Simulation summary

LaLu2AlO6 in Pmn21, no. 31, (010) face, d_slab = 11.1 Å; HISS; calculated Eg (direct): 4.819 eV
ramsdellite TiO2 in Pnma, (100) surface, 9.4 Å film; DFT-PBEsol; calculated Eg (direct): 2.939 eV [experiment: bulk TiO2 (anatase, I41/amd): smallest direct gap = 3.5 eV]
orthorhombic SiAs2, two-dimensional (2D) nanosheet, 3 layers thick; TASK; calculated Eg (direct): 1.926 eV
CdHg2Se2Te in Cmc21, no. 36, (110) face, d_slab = 6.6 Å; DFT-HSE06; calculated Eg (direct): 1.988 eV
BaCuBiTe3 in P21/m, no. 11, (010) face, d_slab = 4.4 Å; DFT-HSE06; calculated Eg (direct): 1.889 eV
Sr4PbS5 in I4/m, no. 87, (110) face, d_slab = 6.7 Å; BLYP; calculated Eg (direct): 2.393 eV
ordered In0.2Ga0.8P0.2As0.8 in Imm2, no. 44, (010) face, d_slab = 8.1 Å; DFT-r2SCAN; calculated Eg (direct): 1.387 eV
K2CdSnS4 in I-4, (100) surface, 18.1 Å film; DFT-HSE06; calculated Eg (direct): 2.896 eV
InAlO3, thin film exposing the (100) face, thickness: approx. 10 Å, indexing: ordered cell, substitution: S for outermost O; HISS; calculated Eg (direct): 3.373 eV
ScSeS in C2/m, no. 12, (001) face, d_slab = 20.2 Å; DFT-HSE06; calculated Eg (direct): 1.916 eV
ordered Hg0.4Zn0.6Se0.4Te0.6 in R3m, no. 160, (11-20) face, d_slab = 4.3 Å; DFT-HSE06; calculated Eg (direct): 2.494 eV
Mg2CdZnSe4 in P3m1, (11-20) surface, 8.3 Å film; DFT-HSE06; calculated Eg (direct): 3.069 eV
ordered Ge0.4Si0.6 in C2/c, no. 15, (110) face, H-passivated thin film, t = 4.7 Å; DFT (LDA); calculated Eg (direct): 2.912 eV
AgZnPS4 in I-4, no. 82, (100) face, d_slab = 5.7 Å; DFT-HSE06; calculated Eg (direct): 3.667 eV [experiment: bulk AgZnPS4 (Pna21): band gap = 2.76 eV (powder, optical gap)]
KNaPH in P3m1, no. 156, (11-20) face, d_slab = 7.4 Å; HISS; calculated Eg (direct): 1.395 eV
Rb2SbF5 in Cmcm, (001) surface, 16.9 Å film; HISS+SOC; calculated Eg (direct): 6.243 eV
ZnIn2GeN4 in I-42m, no. 121, (100) face, d_slab = 11.9 Å; DFT-HSE06; calculated Eg (direct): 0.212 eV
Na4AgI5 in R-3m, no. 166, (11-20) face, d_slab = 8.9 Å; DFT-r2SCAN; calculated Eg (direct): 3.325 eV
AgOF in C2/m, no. 12; HISS (remark: doubtful); calculated Eg (direct): 1.631 eV
Pb4SnSSe4 in C2/m, no. 12, (100) face, d_slab = 12.3 Å; rev-vdW-DF2; calculated Eg (direct): 0.827 eV
AgGa2AsSe2 in I-4m2, no. 119, (100) face, d_slab = 4.0 Å; DFT-r2SCAN; calculated Eg (direct): 0.369 eV
GeHfO3 in R3m, (11-20) surface, 8.6 Å film; DFT-PBEsol; calculated Eg (direct): 3.103 eV
InGa3Al2N6 in P31m, no. 157, (10-10) face, d_slab = 9.6 Å; DFT-HSE06; calculated Eg (direct): 3.131 eV
RbY2TlS4 in P-6m2, (11-20) surface, 8.0 Å film; HISS; calculated Eg (direct): 3.493 eV